DFT results

Calculations on AuC6 (P6/mmm, no. 191) with PET-OMAD-S (machine-learned potential) yield an atomic volume of 12.5 Å^3/atom.
With r2SCAN+D3(BJ), we obtain for ZnGeCl6 (R-3, no. 148) (in the ZnSnCl6 lattice) a calculated E_gap of 1.51 eV.
With SevenNet-l3i5 (machine-learned potential), we obtain for FeSi-type PtAl (at a pressure of 9 GPa) an atomic volume of 14.2 Å^3/atom.
With DFT (PBEsol), we obtain for HfZr3Se8 (Cmmm) a formation enthalpy of -1.03 eV per atom.
With RPBE, we obtain for SrZrPt2Bi2 (R3m) (+2.25% biaxial strain in the (0001) plane) a calculated E_gap of 0.00 eV.
Calculations on AlB3N4 (P-43m, no. 215) (+1.5% uniaxial strain parallel to [111]) with GFN1-xTB (tight binding) yield a calculated E_gap of 5.07 eV.
Calculations on an atomically thin sheet of TaS2 (-0.75% in-plane biaxial strain) with DFT (PBEsol) (remark: without LO-TO splitting) yield a highest-frequency Γ mode without LO–TO splitting of 396 1/cm.
Calculations on berthierite (FeSb2S4) (Pnma, no. 62) ((001) in-plane biaxial strain of +1.2%) with PBE0 yield a calculated E_gap of 2.39 eV.
With DFT (PBEsol), we obtain for InAlS3 (P63/mmc, no. 194) (uniaxially strained by +1% along [11-20], zero transverse strain) a lowest zone-center optical phonon frequency (negative if imaginary) of 21.48 1/cm.
With DFT-LDA, we obtain for ordered Zr0.75Ti0.25Se2 (P-43m, no. 215) a formation enthalpy of -1.07 eV per atom.
With DFT (r2SCAN), we obtain for NiZnSn2 (P-3m1, no. 164) (at a pressure of 7.5 GPa) an atomic volume of 17.7 Å^3/atom.
With DFT (r2SCAN), we obtain for GeSi4C4Sn (P3m1, no. 156) ((10-10) in-plane biaxial strain of +1%) an average DOS within approximately ±0.2 eV of the Fermi level of 0.096 states/eV per atom, an energy difference ΔE with respect to the unstrained lattice of 3.038 meV/atom and a mean in-plane stress σ∥ (positive = tensile) of 3.554 GPa.
Calculations on β-PbF2 with DFT (PBE) yield an a of 5.995 angstrom, a mass density of 7.560 g cm⁻³ and a mean nearest-neighbour distance of 2.596 angstrom. When PbF2 (Fm-3m) is measured, a = 5.954 Å (fluorite or antifluorite type) and the density is 7.79 g/cm³ (fluorite, 300 K, X-ray density).
Calculations on CoPt2Ni (Cmmm, no. 65) (+1.5% equibiaxial strain in (100), other strain components zero) with DFT (PBEsol) (remark: not the ground state) yield a net magnetization of 0.00 μ_B/atom.
With DFT (PBE), we obtain for alpha-Ti3C2Si ((0001) in-plane biaxial strain of -3%) a strain perpendicular to the (0001) plane of 1.709 %.
With DFT-LDA, we obtain for NbMoS4 (P-6m2, no. 187) (at a pressure of 1.5 GPa) an average DOS within approximately ±0.2 eV of the Fermi level of 0.433 states/eV per atom.
Calculations on InAlO3 (P63/mmc, no. 194) ((0001) in-plane biaxial strain of -0.75%) with LAK yield an atomic volume of 11.0 Å^3/atom.
Calculations on an atomically thin sheet of CoCl2 (uniaxial Δa/a0 = -1.5%, with a the shortest lattice vector) with HSE03 yield a maximum site-projected spin moment of 2.650 μ_B.
Calculations on an atomically thin sheet of WSeTe with PET-OMat-S (machine-learned potential) yield a lowest zone-center optical phonon frequency (negative if imaginary) of 136.1 1/cm.
Calculations on LiAgCl2 (R-3m, no. 166) (+1.6% uniaxial strain parallel to [1-100]) with SevenNet-l3i5 (machine-learned potential) yield a lowest zone-center optical phonon frequency (negative if imaginary) of 63.04 1/cm.
With PET-OMAD-S (machine-learned potential), we obtain for half-Heusler NbCoSb (F-43m, no. 216) ((001) in-plane biaxial strain of +2.4%) an energy difference ΔE with respect to the unstrained lattice of 15.23 meV/atom and a mean in-plane stress σ∥ (positive = tensile) of 5.816 GPa.
Calculations on RuCoSn2 (P21) with DFT (PBE) yield an atomic volume of 16.9 Å^3/atom.
Calculations on In3PAs2 (P3m1) with DFT (PBEsol) (remark: doubtful: the k-mesh, or the interpolation on it, may be too coarse) yield a longitudinal sound velocity vl (polycrystalline) of 4.154 km/s, a transverse sound velocity vt of the polycrystalline aggregate of 2.157 km/s and an elastic Debye temperature θD of 238.8 K.
Calculations on Lu3Cr2Ge3 (Cmcm, no. 63) with DFT (PBE) yield an a of 4.163 angstrom, a lattice parameter b of 11.00 angstrom and a lattice parameter c of 13.66 angstrom.
Calculations on ordered Ni2Ge0.5Si0.5 (Pmmn, no. 59) with MACE-MPA-0 (machine-learned potential) yield a formation enthalpy of -0.39 eV per atom.
Calculations on ordered InP0.5As0.5 (P-4m2, no. 115) (shear strain of +2.4% between the [110] and [001] directions) with hybrid DFT (HSE06) yield a calculated minimum vertical band gap of 0.872 eV.
Calculations on SrCaTiMnO6 (Pmmm) with DFT (PBEsol) yield a longest Ti bond length in the first coordination shell of 1.930 angstrom.
With DFT (PBEsol), we obtain for Ta3MoS8 (Immm) (at 20 GPa) an average DOS within approximately ±0.4 eV of the Fermi level of 0.484 states/eV per atom.
With DFT (PBE), we obtain for ordered Mg0.5Zn0.5Te (Cm, no. 8) a formation enthalpy of -0.70 eV per atom.
Calculations on ordered Si0.0625Ge0.9375 (P3m1, no. 156) ((0001) in-plane biaxial strain of +1%) with SevenNet-l3i5 (machine-learned potential) yield an energy difference ΔE with respect to the unstrained lattice of 1.624 meV/atom and a mean in-plane stress σ∥ (positive = tensile) of 1.079 GPa.
With AM05, we obtain for CaF2-type PtAl2 an atomic volume of 17.1 Å^3/atom. When PtAl2 (Fm-3m) is measured, the volume is 17.20 Å³/atom (diffraction).
With PBE0@PBE, we obtain for Na2Pb2Cl3I3 (P-4m2, no. 115) (at a pressure of 0.5 GPa) a calculated minimum vertical band gap of 3.591 eV.